## TaW₃Ru₂ (Cmm2)
r2SCAN meta-GGA results
average volume per atom: 15.5 A^3/atom

## full-Heusler TiCo₂Si
SCAN results
average volume per atom: 11.6 A^3/atom

## Al₂B₅N₆P (R3m), +3% biaxial strain in the (0001) plane
PET-OMat-S (machine-learned potential) results
average volume per atom: 8.5 A^3/atom

## CoCu₂In₂ (P3m1), at 8 GPa
GGA-PBEsol results
average volume per atom: 14.9 A^3/atom

## TiTaMnNi (F-43m), +1% biaxial strain in the (001) plane
rev-vdW-DF2 results
average volume per atom: 13.8 A^3/atom

## SrTiPt₂Ga (I-4m2), -1% biaxial strain in the (001) plane
HSE06 hybrid DFT results
average volume per atom: 20.0 A^3/atom

## KNaAu2Se2 (Amm2)
vdW-DF results
average volume per atom: 29.2 A^3/atom

## Al₄AuCu (I422)
EAM (force field) results
average volume per atom: 17.3 A^3/atom

## ZnSb₂ (I4₁22)
HSE06 hybrid DFT results
average volume per atom: 28.0 A^3/atom

## Sc3Ru2Cd (P4/mmm)
r2SCAN meta-GGA results
average volume per atom: 18.2 A^3/atom

## Zr₂TiCu (P4/mmm), +2% biaxial strain in the (100) plane
r2SCAN meta-GGA results
average volume per atom: 19.2 A^3/atom

## HfZrSnC (P-6m2)
r2SCAN+SOC results
average volume per atom: 17.7 A^3/atom

## cubic perovskite CsMgCl₃
r2SCAN meta-GGA results
average volume per atom: 26.0 A^3/atom

## Sr₄ZnIn (P4/mmm), -1.2% uniaxial strain along [001]
r2SCAN+SOC results
average volume per atom: 38.8 A^3/atom

## Cd₃S₂Se (Pmn2₁)
r2SCAN meta-GGA results
average volume per atom: 26.5 A^3/atom

## Ge₃Si₁₁ (R3m), +2.4% uniaxial strain along [1-100]
r2SCAN meta-GGA results
average volume per atom: 21.0 A^3/atom

## cadmoselite (CdSe)
PET-OMAD-S (machine-learned potential) results
average volume per atom: 28.2 A^3/atom
observed: volume 28.05 Å³/atom (diffraction)

## Al₄P₃Bi (R3m)
GGA-PBEsol results
average volume per atom: 22.8 A^3/atom

## HfNbV2C4 (P2/m)
GGA-PBEsol results
average volume per atom: 10.1 A^3/atom

## Ti4P5 (I4/m)
r2SCAN+SOC results
average volume per atom: 16.7 A^3/atom

## Rb2KInI4 (P2/m)
r2SCAN meta-GGA results
average volume per atom: 47.2 A^3/atom

## GaS (Pnnm)
GGA-PBEsol results
average volume per atom: 19.9 A^3/atom
observed: GaS (P63/mmc): volume 21.57 Å³/atom (diffraction)

## In3Al2Sb3As2 (R3m)
r2SCAN+D3(BJ) results
average volume per atom: 29.7 A^3/atom

## Ba₂LaTaO₆ (C2/m)
r2SCAN+D3(BJ) results
average volume per atom: 16.0 A^3/atom